DFT results

- LaCoSi2O7 (Cmme): PBE+U a 8.045 Å, unit-cell parameter b 14.09 Å, unit cell dimension c 4.505 Å
- tetragonal Fe$_{2}$SrB$_{2}$O$_{6}$ (I4/mcm): PBE+U a 9.329 Å, unit cell dimension c 6.812 Å
- monoclinic HgCd$_{5}$Te$_{6}$ (C2/m), at 3 gigapascals: GGA-PBE a 22.18 Å, unit-cell parameter b 4.230 Å, unit cell dimension c 7.442 Å, crystal density 7.648 g/cm³, mean distance to the closest neighbouring atom 2.897 Å, shortest Te nearest-neighbour distance 2.770 Å
- InCl (Cmcm), +2.4% uniaxial strain along [010]: GGA-PBEsol a 4.228 Å, unit-cell parameter b 12.18 Å, unit cell dimension c 4.329 Å, crystal density 4.479 g/cm³, mean distance to the closest neighbouring atom 2.848 Å, shortest In nearest-neighbour distance 2.848 Å [experiment: unstrained InCl (α (red, orthorhombic), Cmcm): density = 4.07 g/cm³]
- L10 FePd, without spin polarization: GGA-PBEsol a 2.600 Å, unit cell dimension c 3.634 Å, crystal density 10.96 g/cm³, mean distance to the closest neighbouring atom 2.585 Å [experiment: FePd (L1_0, P4/mmm): a = 2.73, c = 3.73 Å (small primitive tetragonal cell)]
- HfW (P4/mmm): r²SCAN a 2.817 Å, unit cell dimension c 4.669 Å, crystal density 16.24 g/cm³, mean distance to the closest neighbouring atom 2.817 Å, minimum distance from W to any other atom 2.817 Å
- Zr3Mo2N5 (R-3m), -1.5% biaxial strain in the (0001) plane: GGA-PBEsol a 3.120 Å, unit cell dimension c 38.48 Å, crystal density 8.224 g/cm³, mean distance to the closest neighbouring atom 2.202 Å, shortest Mo nearest-neighbour distance 2.180 Å, maximum first-shell Mo–neighbour separation r$_{max}$ 2.183 Å
- LaCeH6 (R-3m): GGA-PBEsol a 3.835 Å, unit cell dimension c 18.85 Å, crystal density 5.916 g/cm³, mean distance to the closest neighbouring atom 2.318 Å, shortest H nearest-neighbour distance 2.303 Å, maximum first-shell H–neighbour separation r$_{max}$ 2.753 Å
- rhombohedral FeMnO$_{3}$ (R3c), at 6 gigapascals: GGA-PBEsol a 4.673 Å, unit cell dimension c 13.43 Å, crystal density 6.228 g/cm³, mean distance to the closest neighbouring atom 1.867 Å, shortest O nearest-neighbour distance 1.863 Å, maximum first-shell O–neighbour separation r$_{max}$ 1.951 Å [experiment: FeMnO3 (bixbyite, Ia-3) at ambient pressure: density = 5.032 g/cm³ (X-ray)]
- tetragonal SnZrBa$_{2}$O$_{6}$ (P4/mmm), under uniaxial strain of +1.5% in the [001] direction: GGA-PBEsol a 4.152 Å, unit cell dimension c 8.384 Å, crystal density 6.670 g/cm³, mean distance to the closest neighbouring atom 2.247 Å, shortest Zr nearest-neighbour distance 2.076 Å, maximum first-shell Zr–neighbour separation r$_{max}$ 2.114 Å
- monoclinic silver(I) carbonate: r²SCAN a 3.174 Å, unit-cell parameter b 9.658 Å, unit cell dimension c 4.906 Å, crystal density 6.101 g/cm³, mean distance to the closest neighbouring atom 1.599 Å, interaxial angle β in the conventional cell 93.60 ° [experiment: a = 4.852, b = 9.553, c = 3.255 Å (diffraction structure refinement, on the paper's own axes), density = 6.077 g/cm³ (given as specific gravity)]
- monoclinic CrPtO$_{2}$ (C2/m): GGA-PBE a 4.955 Å, unit-cell parameter b 2.961 Å, unit cell dimension c 6.354 Å, crystal density 10.27 g/cm³, mean distance to the closest neighbouring atom 1.993 Å, interaxial angle β in the conventional cell 104.4 °
- ZnAl2SiO6 (P-3m1), at 3 GPa: PBE+D3(BJ) a 2.900 Å, unit cell dimension c 13.60 Å, crystal density 4.081 g/cm³, mean distance to the closest neighbouring atom 1.805 Å, shortest Si nearest-neighbour distance 1.876 Å, maximum first-shell Si–neighbour separation r$_{max}$ 1.876 Å
- monoclinic Ni$_{3}$PtSi$_{4}$ (Pm), biaxially strained by +1% in the (001) plane: GGA-PBEsol a 5.282 Å, unit-cell parameter b 3.442 Å, unit cell dimension c 5.629 Å, crystal density 7.844 g/cm³, mean distance to the closest neighbouring atom 2.308 Å, shortest Ni nearest-neighbour distance 2.249 Å
- orthorhombic Mo$_{2}$WTaSe$_{8}$ (Pmm2), biaxially strained by +3% in the (010) plane: PBE+D3(BJ) a 3.417 Å, unit-cell parameter b 12.49 Å, unit cell dimension c 5.926 Å, crystal density 7.802 g/cm³, mean distance to the closest neighbouring atom 2.560 Å, shortest W nearest-neighbour distance 2.555 Å
- ScGeSbTe4 (I-4m2), -1.5% biaxial strain in the (001) plane: GGA-PBE a 5.943 Å, unit cell dimension c 11.95 Å, crystal density 5.901 g/cm³, mean distance to the closest neighbouring atom 2.947 Å, shortest Sc nearest-neighbour distance 2.913 Å, maximum first-shell Sc–neighbour separation r$_{max}$ 2.972 Å
- 2H-molybdenum(IV) telluride: rev-vdW-DF2 a 3.534 Å, unit cell dimension c 14.06 Å, crystal density 7.667 g/cm³, mean distance to the closest neighbouring atom 2.731 Å, shortest Te nearest-neighbour distance 2.731 Å, maximum first-shell Te–neighbour separation r$_{max}$ 2.731 Å [experiment: a = 3.519, c = 13.964 Å (2H, slightly Te-deficient, MoTe2-x with x 0.01 to 0.1), density = 7.7 g/cm³ (hexagonal, 298 K)]
- rhombohedral Co$_{3}$NiSi$_{8}$ (R$\bar{3}$m), at 7.5 gigapascals: GGA-PBE a 3.745 Å, unit cell dimension c 36.80 Å, crystal density 5.129 g/cm³, mean distance to the closest neighbouring atom 2.275 Å, Ni-site bond length averaged over the 8 nearest neighbours 2.317 Å
- hexagonal SnTa$_{3}$S$_{6}$ (P6$_{3}$/mcm): GGA-PBEsol a 5.729 Å, unit cell dimension c 14.49 Å, crystal density 6.884 g/cm³, mean distance to the closest neighbouring atom 2.496 Å, shortest S nearest-neighbour distance 2.458 Å, maximum first-shell S–neighbour separation r$_{max}$ 2.474 Å
- orthorhombic ordered Ge$_{0.75}$Si$_{0.25}$O$_{2}$ (Immm): r²SCAN a 5.657 Å, unit-cell parameter b 6.152 Å, unit cell dimension c 6.170 Å, crystal density 5.785 g/cm³, mean distance to the closest neighbouring atom 1.827 Å
- cubic perovskite barium tin oxide: LDA a 4.091 Å, crystal density 7.371 g/cm³, mean distance to the closest neighbouring atom 2.215 Å [experiment: a = 4.116 Å (cubic perovskite), density = 7.23 g/cm³ (cubic perovskite, calculated from measured lattice constant)]
- NbCo2Al (P4/mmm): GGA-PBE a 2.797 Å, unit cell dimension c 6.588 Å, crystal density 7.662 g/cm³, mean distance to the closest neighbouring atom 2.525 Å
- tetragonal Al$_{5}$Ni$_{2}$ (I4/mmm), under uniaxial strain of +1.2% in the [110] direction: GGA-PBEsol a 2.828 Å, unit cell dimension c 24.10 Å, crystal density 4.348 g/cm³, mean distance to the closest neighbouring atom 2.565 Å, shortest Al nearest-neighbour distance 2.448 Å, maximum first-shell Al–neighbour separation r$_{max}$ 2.906 Å
- orthorhombic HfLaNO$_{2}$ (Pmma), at 3 gigapascals: r²SCAN a 5.893 Å, unit-cell parameter b 3.953 Å, unit cell dimension c 5.916 Å, crystal density 8.757 g/cm³, mean distance to the closest neighbouring atom 2.140 Å, shortest O nearest-neighbour distance 2.024 Å
- monoclinic Ge$_{4}$S$_{2}$SeTe (Pm): rev-vdW-DF2 a 4.452 Å, unit-cell parameter b 3.866 Å, unit cell dimension c 11.00 Å, crystal density 4.922 g/cm³, mean distance to the closest neighbouring atom 2.505 Å, interaxial angle β in the conventional cell 90.32 °
- rhombohedral Li$_{2}$SbNbO$_{6}$ (R$\bar{3}$), under uniaxial strain of -2% in the [11$\bar{2}$0] direction: GGA-PBEsol a 5.131 Å, unit cell dimension c 13.83 Å, crystal density 5.187 g/cm³, mean distance to the closest neighbouring atom 1.950 Å, shortest Nb nearest-neighbour distance 1.968 Å, maximum first-shell Nb–neighbour separation r$_{max}$ 1.980 Å
- tetragonal Ti$_{3}$SrBa$_{2}$O$_{9}$ (P4mm): GGA-PBEsol a 3.939 Å, unit cell dimension c 11.96 Å, crystal density 5.814 g/cm³, mean distance to the closest neighbouring atom 2.085 Å, shortest O nearest-neighbour distance 1.835 Å, maximum first-shell O–neighbour separation r$_{max}$ 1.974 Å
- monoclinic Sn$_{6}$Cu$_{5}$Au (C2/m), biaxially strained by +1.5% in the (010) plane: GGA-PBE a 12.85 Å, unit-cell parameter b 4.148 Å, unit cell dimension c 9.173 Å, crystal density 8.336 g/cm³, mean distance to the closest neighbouring atom 2.658 Å, shortest Cu nearest-neighbour distance 2.568 Å
- GeSi2C2Sn (Cm), -1.5% biaxial strain in the (100) plane: GGA-PBE a 11.54 Å, unit-cell parameter b 3.433 Å, unit cell dimension c 5.025 Å, crystal density 4.957 g/cm³, mean distance to the closest neighbouring atom 2.025 Å, shortest Si nearest-neighbour distance 1.894 Å
- tetragonal Cr$_{4}$ZnMnO$_{8}$ (I$\bar{4}$m2): PBE+U a 6.046 Å, unit cell dimension c 8.502 Å
- trigonal Si$_{6}$Ge$_{5}$Sn (P3m1): GGA-PBEsol a 3.971 Å, unit cell dimension c 19.55 Å, crystal density 4.044 g/cm³, mean distance to the closest neighbouring atom 2.414 Å, shortest Ge nearest-neighbour distance 2.404 Å, maximum first-shell Ge–neighbour separation r$_{max}$ 2.540 Å
- PtSnS$_{2}$Se$_{2}$, free-standing 2D crystal: GGA-PBEsol a 3.664 Å, unit-cell parameter b 6.325 Å, mean distance to the closest neighbouring atom 2.462 Å, height difference Δz between the highest and lowest atoms 3.108 Å